Calculated properties

Q: What does DFT-HSE06 give for Li2FeSiS4 [Pmn21]?
A: The theoretical minimum direct band gap is 3.49 eV.

Q: What does Boltzmann equation in r²SCAN+U give for triclinic KGdMo2O8 (remark: without scattering by spins)?
A: The κ_L,max/κ_L,min at 300 K from the r²SCAN+U phonon BTE is 1.79, the lattice thermal conductivity along the least conductive direction at 300 K (BTE, r2SCAN+U) is 0.96 W m-1 K-1 and the average κ_lat (r2SCAN+U, 300 K) is 1.40 W m-1 K-1.

Q: What does DFT-r2SCAN give for U2IrC2 [I4/mmm]?
A: The largest local moment is 1.15 μ_B, the saturation magnetization is 0.40 T, the magnitude of the spin polarization at the Fermi level is 64 % and the energy of the lowest non-ferromagnetic order relative to the ferromagnetic state is 25 meV per magnetic atom.

Task: estimate the DFT-r2SCAN result for TiCoNi2 [Amm2].
Answer: ΔE_f -0.34 eV atom⁻¹

Task: estimate the DFT-PBEsol result for Hf4RhHg [P4/mmm].
Answer: mass per unit volume 14.36 g/cc, E_compound − E_competing phases -15 meV/atom and electronic DOS g(E_F) 0.66 per eV per atom

Q: What does Boltzmann equation in r²SCAN+U give for Sr16Cu8O23 [P-1] (remark: without scattering by spins)?
A: The κ_lat anisotropy (most conductive over least conductive direction) at T = 300 K calculated with r2SCAN+U is 1.21, the lattice thermal conductivity along the least conductive direction at 300 K (r2SCAN+U) is 4.64 W m-1 K-1 and the average lattice thermal conductivity at 300 K from the Boltzmann transport equation with r2SCAN+U is 5.22 W m-1 K-1.

Task: estimate the r²SCAN, with independent particles result for Cs3MnH5 [I4/mcm] (gap: own, wavelength: 365, period: 100, width: 30, height: 150).
Answer: film RI at 365 nm 2.01 and extinction coefficient k of the film at 365 nm 0.28

Q: What does DFT-r2SCAN give for D03 Ta3W [Fm-3m]?
A: The net magnetic moment μ is 0.00 μB/atom.

Task: estimate the DFT-PBEsol result for Mg2Ir2Ge [Immm].
Answer: net magnetic moment μ 0.00 μB/atom

Q: What does DFT-HSE06 give for Li3TbTe3 [R-3] (remark: 4f levels left out)?
A: The theoretical minimum direct band gap is 2.97 eV and the theoretical E_g^SOC is 2.27 eV.

Task: estimate the r²SCAN+U result for CuZnMoO5 [C2/m] (remark: with a line 100% as strong at 777 cm⁻¹).
Answer: frequency ω of the phonon with the highest infrared intensity 888 1/cm

Q: What does DFT-r2SCAN give for LiNbO3-type MgTiO3 [R3c]?
A: The net magnetic moment μ is 0.00 μB/atom.

Task: estimate the AMSET without the carriers' screening of phonons (r²SCAN's bands fitted to HSE06's, with spin-orbit coupling) result for MgZn2Te3 [Cc].
Answer: relative contribution of polar optical phonons to hole scattering in the pure crystal at 900 K 92 %, AMSET p-type PF_best/PF_worst at 900 K and the optimal doping for the best axis 1.1, AMSET best-axis power factor S²σ at optimal hole doping at 900 K 14.4 μW/(cm K²), AMSET electrical conductivity at 900 K for a hole concentration of 10¹⁹ cm⁻³ 22 S/cm and μ_h (p = 10¹⁹ cm⁻³, 900 K, AMSET) 14 cm2/V·s

Task: estimate the DFT-r2SCAN result for a (001)-oriented surface of Cu2Al2TeSe3 [C2].
Answer: surface energy per unit area 0.42 J/m2

Experimentally, PbBiO2Br (alloy, I4/mmm) has a band gap of 2.47 eV (optical absorption edge).
Q: What does DFT-HSE06 give for PbBiO2Br [I4mm]?
A: The theoretical minimum direct band gap is 2.90 eV.

Q: What does DFT-r2SCAN give for hollandite-type KTi4O8?
A: The modulus of rigidity (G) is 43 GPa and the Young's modulus is 118 GPa.